compound & space group & system & theory & remark & result & experiment \\
\hline
tetragonal InCuNi$_2$ & P4/mmm & - & OFR2 & - & DOS near E$_F$ (about ±0.2 eV) 0.364 states/eV per atom; average Fermi velocity 4.294 10⁵ m/s & - \\
tetragonal Al$_3$CoCr$_2$ & P4/mmm & - & DFT (PBEsol) & not the ground state & minimum optical phonon frequency ω$_{min}$ at the Γ point (imaginary modes negative) 167.4 cm^-1 & - \\
tetragonal AlNiCo$_2$ & P4/mmm & - & r²SCAN+rVV10 & - & DOS near E$_F$ (about ±0.2 eV) 0.646 states/eV per atom; average Fermi velocity 2.572 10⁵ m/s; degree of spin polarisation around E$_F$ -63.84 %; largest local magnetic moment (spin contribution) 1.658 μB & - \\
tetragonal CuHf$_4$Sc & P4/mmm & - & DFT (PBEsol) & - & minimum optical phonon frequency ω$_{min}$ at the Γ point (imaginary modes negative) 46.19 cm^-1; phonon contribution to the basal-plane electrical resistivity at 300 K 73.61 μΩ·cm; c-axis electron-phonon resistivity at 300 K 129.2 μΩ·cm; λ$_e$-ph 0.933; 300 K electron mean free path 2.102 nm & - \\
ilmenite-type lithium metaniobate & R-3 & - & vdW-DF3-opt1 & - & computed smallest direct gap 3.921 eV & LiNbO3 (R3c): smallest direct gap = 3.9 eV (single crystal, 298 K, direct transition) \\
B19 WIr & Pmma & - & r2SCAN meta-GGA & - & cell volume per atom 15 Å³/atom & volume = 14.78 Å³/atom (diffraction) \\
CdZn3Se4 & Pm & on the lattice of MgZn3Se4 & r2SCAN meta-GGA & - & computed bandgap energy 1.6 eV & CdZn3Se4 (alloy, F-43m): band gap = 2.46 eV (film, 15 K, photoluminescence) \\
rhombohedral zinc monoselenide & R3m & - & PET-MAD-S 1.6 (machine-learned potential) & - & cell volume per atom 23 Å³/atom & ZnSe (F-43m): volume = 22.76 Å³/atom (diffraction) \\
tetragonal Y$_2$SiSe & P4/mmm & - & r2SCAN meta-GGA & - & unit-cell parameter a 4.113 Å; lattice parameter c 5.792 Å; crystallographic density D$_x$ 4.828 g cm⁻³; average nearest-neighbor distance ⟨d$_{NN}$⟩ 2.896 Å & - \\
tetragonal ordered In$_{0.2}$Al$_{0.8}$Sb & I-4m2 & - & r2SCAN meta-GGA & - & E$_f$ -0.3 eV per atom & - \\
cubic CaZrF6 & Fm-3m & +0.8% biaxial strain in the (001) plane & MACE-MPA-0 (machine-learned potential) & - & energy difference ΔE with respect to the unstrained lattice 1.081 meV atom⁻¹; ⟨σ$_∥$⟩ (tension positive) 1.046 GPa & - \\
rhombohedral Al$_2$ScLuO$_6$ & R3 & - & r2SCAN meta-GGA & - & cell volume per atom 10 Å³/atom & - \\
monoclinic Ga$_2$AgCuO$_4$ & P2/m & - & PET-OMAD-S (machine-learned potential) & - & transverse wave speed c$_T$ in a polycrystalline solid 2.666 km/s; Debye characteristic temperature from elastic data 396.7 K & - \\
monoclinic FeC$_2$N$_2$S$_2$ & C2/m & - & r²SCAN+rVV10 & not the ground state & unit-cell parameter a 10.55 Å; b-axis length 3.687 Å; lattice parameter c 6.110 Å; crystallographic density D$_x$ 2.482 g cm⁻³; average nearest-neighbor distance ⟨d$_{NN}$⟩ 1.422 Å; β (conventional cell) 104.3 degrees & a = 10.63, b = 3.742, c = 6.168 Å (10 K, neutron powder diffraction, on the paper's own axes) \\
tetragonal Ag$_5$Ti & P4/mmm & keeping the ZrAg$_5$ lattice & r2SCAN meta-GGA & - & (ρλ)_avg over directions 13.29 10⁻¹⁶ Ω m²; basal-plane resistivity scaling figure of merit (ρ$_{0λ}$) 12.41 10⁻¹⁶ Ω m²; ρλ figure of merit for c-axis transport 15.46 10⁻¹⁶ Ω m² & - \\
tetragonal In$_2$Rh & I4/mcm & - & r2SCAN meta-GGA & doubtful & B$_0$ 108 GPa & - \\
tetragonal AgPd$_2$W & P4/mmm & ε$_{biax}$ = +1.5% in the (001) plane & HSE06 hybrid DFT & - & DOS near E$_F$ (about ±0.2 eV) 0.352 states/eV per atom; average Fermi velocity 6.985 10⁵ m/s; energy difference ΔE with respect to the unstrained lattice 6.980 meV atom⁻¹; ⟨σ$_∥$⟩ (tension positive) 4.708 GPa & - \\
Ca4SSe3 & Cmmm & -3.6% biaxial strain in the (001) plane, other dimensions held & DFT (PBEsol) & - & computed smallest direct gap 1.607 eV & - \\
BaMoRuAs2 & I-4m2 & - & SevenNet-0 (machine-learned potential) & - & E$_f$ -0.7 eV per atom & - \\
monoclinic Ga$_3$PNSb & Cm & - & HSE06 hybrid DFT & - & cell volume per atom 20 Å³/atom & - \\
trigonal ordered Hg$_{0.125}$Zn$_{0.875}$S$_{0.75}$Te$_{0.25}$ & P3m1 & ε$_{biax}$ = +3% in the (0001) plane & PET-OMat-S+D3(BJ) (machine-learned potential) & - & energy difference ΔE with respect to the unstrained lattice 13.79 meV atom⁻¹; ⟨σ$_∥$⟩ (tension positive) 3.168 GPa & - \\
Zr8Co2FeNi & P422 & - & PET-OMat-S (machine-learned potential) & without LO-TO splitting & ω$_{max}$(Γ) 224 cm^-1 & - \\
tetragonal Pt$_2$PdCoN & P4/mmm & - & DFT (PBEsol) & - & DOS near E$_F$ (about ±0.2 eV) 1.241 states/eV per atom; degree of spin polarisation around E$_F$ -39.05 %; largest local magnetic moment (spin contribution) 1.335 μB & - \\
cubic GaYLaSi & F-43m & - & PET-OMAD-S (machine-learned potential) & - & cell volume per atom 23 Å³/atom & - \\